Computed values

When ZnGeN2 (Pna21) is measured, the volume is 11.40 Å³/atom (diffraction). According to revPBE, ZnGeN$_2$ (space group R3m) has a volume of 12 Å³/atom.

At the DFT-PBEsol level, PbSnC$_2$ (space group P3m1) shows a volume of 17 Å³/atom.

According to vdW-DF-cx, HfTi3O8 (space group P-4m2) has a volume of 10 Å³/atom.

At the vdW-DF2 level, InGa$_3$O$_6$ (space group Cm) shows a volume of 13 Å³/atom.

At the DFT (LDA) level, TiTa$_3$Co$_8$ (space group P3m1) (ε_[0001] = +0.75%, uniaxial) shows a volume of 12 Å³/atom.

According to RPBE, Ru2BSb (space group P21) has a volume of 16 Å³/atom.

According to DFT (LDA), BiSbSTe$_2$ (space group R3m) (under biaxial strain of +1% in the (0001) plane) has a volume of 29 Å³/atom.

According to DFT-PBE, HfSiC2 (space group P3m1) has a volume of 13 Å³/atom.